Calculated properties

Task: estimate the PBEsol result for bismuthyl fluoride [Pbcm].
Answer: computed band gap 3.00 eV
In experiments on BiOF (P4/nmm), the band gap is 3.64 eV (optical gap).

Q: What does PBE give for CuGaAsCl [Cc] (under uniaxial strain of +0.75% in the [010] direction)?
A: The computed band gap is 0.27 eV.

Task: estimate the HSE06 result for Co$_{4}$GeSi$_{3}$ [R3] (under uniaxial strain of +1% in the [0001] direction).
Answer: computed band gap 0.00 eV

Task: estimate the r2SCAN0 result for TaVO$_{5}$ [P2/m].
Answer: computed band gap 2.55 eV

Task: estimate the HSE06@PBE result for 3R-MoS2 [R3m] (-2% biaxial strain in the (0001) plane).
Answer: computed band gap 1.32 eV

Task: estimate the PBEsol result for GeSnO$_{4}$ [P$\bar{4}$2$_{1}$m].
Answer: computed band gap 0.95 eV

Q: What does RPBE give for a sheet of WSSe?
A: The computed band gap is 0.00 eV.

Task: estimate the rev-vdW-DF2 result for TiReSe4 [P-6m2].
Answer: computed band gap 0.00 eV

Q: What does PBEsol give for wurtzite AlSb [P63mc] (+1.2% biaxial strain in the (11-20) plane)?
A: The computed band gap is 0.93 eV.
Measurements on unstrained AlSb (phase not stated) find a band gap of 1.6 eV (indirect, conduction minimum near X).

Task: estimate the PBE result for Ti$_{2}$N$_{2}$O [Cmc2$_{1}$] (under uniaxial strain of -1% in the [100] direction).
Answer: computed band gap 2.03 eV

Task: estimate the PBE+D3 result for gallium sesquiselenide [P6$_{1}$22] (4.5 GPa).
Answer: computed band gap 1.17 eV
In experiments on Ga2Se3 (β, Cc) at ambient pressure, the band gap is 1.98 eV (300 K, indirect, optical absorption).

Task: estimate the HSEsol result for HfSnPtSe6 [P3m1] (+1% uniaxial strain along [1-100]) (remark: doubtful: the step to a band edge, which was taken from another method's bands, may not hold here).
Answer: computed band gap 0.20 eV

Q: What does PBE give for CaMnSO$_{2}$ [P4/mmm] (4 GPa)?
A: The computed band gap is 0.00 eV.

Q: What does r²SCAN give for SrAl$_{2}$SnO$_{6}$ [R32]?
A: The computed band gap is 1.04 eV.

Q: What does HSE06@PBE give for MgCdZnO3 [P3m1] (+3% uniaxial strain along [0001])?
A: The computed band gap is 1.86 eV.

Task: estimate the HSE06 result for 4H-SiC [P63mc].
Answer: computed band gap 3.19 eV
As measured, it has a band gap of 3.26 eV (4H, below 5 K).